[PBE] TmNi8P5 [Pmmn, orthorhombic]: volume = 12.4 Å^3/atom
[SevenNet-0 (machine-learned potential)] Sr2RuSnO6 [I4/m, tetragonal]: volume = 13.3 Å^3/atom
[PET-OMat-S (machine-learned potential)] AgInSSe [R3m, rhombohedral]: volume = 21.7 Å^3/atom
[LDA] AlB6N6Sb [Fmm2]: volume = 11.0 Å^3/atom
[MACE-MPA-0 (machine-learned potential)] Mg2GaAl3O8 [C2/m, monoclinic], -0.8% isotropic strain within the (100) plane: volume = 9.7 Å^3/atom
[PBEsol] MoN [P-62m]: volume = 10.6 Å^3/atom; vs experimental value: MoN (P63mc): volume = 10.01 Å³/atom (diffraction)
[PBEsol] CaHfPt10 [P6/mmm, hexagonal]: volume = 17.4 Å^3/atom
[LDA] TiMoCN [R3m]: volume = 9.7 Å^3/atom
[LDA] TiVGe2Si2 [F222, orthorhombic]: volume = 13.7 Å^3/atom
[MACE-MPA-0 (machine-learned potential)] alpha-chromia: volume = 10.3 Å^3/atom; vs experimental value: volume = 9.64 Å³/atom (diffraction)
[PET-OMat-S (machine-learned potential)] In2GaAlAs4 [R3m]: volume = 26.6 Å^3/atom
[PBE] zinc-blende SiGe: volume = 22.0 Å^3/atom
[SevenNet-l3i5 (machine-learned potential)] dolomite-type MgB2SnO6: volume = 10.0 Å^3/atom; vs experimental value: volume = 9.55 Å³/atom (diffraction)
[PBEsol] trirutile cobalt tantalate, antiferromagnetic order between adjacent (001) planes: volume = 11.3 Å^3/atom; vs experimental value: CoTa2O6 (P42/mnm): volume = 11.43 Å³/atom (diffraction)
[CHGNet 0.3.0 (machine-learned potential)] Bi3SbPO4Cl [Cm, monoclinic], -1.2% isotropic strain within the (001) plane: volume = 19.8 Å^3/atom
[PBE+U] Li2Co5Si4O14 [P-1]: volume = 11.4 Å^3/atom